Simulation summary

| Formula | Symmetry | Case | measured | Functional | Remark | Result |
|---|---|---|---|---|---|---|
| H3 Mn4 O8 | No. 2 | - | - | r2SCAN+U | the magnetic order is undecided | largest site-resolved magnetic moment 3.31 μB; net magnetization 0.00 T; energy advantage of parallel spin alignment over the best alternative arrangement -15.4 meV per magnetic atom |
| Ti4Te5 | P1 | - | - | r2SCAN+rVV10 | - | cell volume per atom 24.5 Å³ per atom |
| Ga2 Lu1 Ni1 S5 | No. 156 | - | - | rev-vdW-DF2 | - | net magnetization 0.00 μ_B/atom |
| Al1 Si6 | No. 166 | - | - | r2SCAN | - | cell volume per atom 20.4 Å³ per atom |
| Ba1 Cd1 O2 | No. 123 | - | Ba1 Cd1 O2 (Pnma): volume = 16.86 Å³/atom (diffraction) | r2SCAN | - | cell volume per atom 17.6 Å³ per atom |
| Si2CNF | P3m1 | - | - | r2SCAN | - | D_calc 2.96 g/cm3; energy relative to competing phases 136 meV per atom; atomization energy per atom 5.82 eV/atom |
| NbGeAs | P4/nmm | - | - | r2SCAN | - | E_form -0.51 eV/atom |
| TmTe | P-6m2 | - | TmTe (Fm-3m): volume = 31.82 Å³/atom (diffraction) | r2SCAN | - | cell volume per atom 28.1 Å³ per atom |
| Bi1 Cu1 Sb2 | No. 147 | - | - | r2SCAN+rVV10 | - | E_form 0.02 eV/atom |
| S2 Sc2 Se1 | No. 12 | - | - | r2SCAN | - | net magnetization 0.00 μ_B/atom |
| NbPdZn2 | P4/nmm | - | - | r2SCAN | - | D_calc 9.08 g/cm3; energy relative to competing phases 120 meV per atom; atomization energy per atom 3.64 eV/atom; DOS at EF 0.51 per eV per atom |
| La2AlWN5 | Ima2 | - | - | r2SCAN+rVV10 | - | cell volume per atom 13.5 Å³ per atom |
| Be4 C2 N1 Sc1 | No. 160 | - | - | diffusion Monte Carlo on cohesion (with LDA's fixed nodes) | - | diffusion Monte Carlo cohesive energy 5.35 eV/atom |
| Ga1 Mn3 Sn4 Zr3 | No. 194 | (20-21)-oriented surface | - | r2SCAN | - | surface energy γ 1.43 J/m^2 |
| Al1 Ge1 Zr6 | No. 8 | - | - | r2SCAN | the magnetic order is undecided | largest site-resolved magnetic moment 0.31 μB; net magnetization 0.01 T; energy advantage of parallel spin alignment over the best alternative arrangement 0.0 meV per magnetic atom |
| FeO2 | Pbcn | double counting: fixed, bands: pbesol, kelvin: 600 | - | PBEsol+DMFT at 600 K with a fixed double counting, paramagnetic | - | DMFT spectral gap in the paramagnetic state 0.0 eV; largest long-lived local moment along one axis in paramagnetic DMFT 2.14 μB; largest single-axis instantaneous local moment from dynamical mean-field theory 2.61 μB |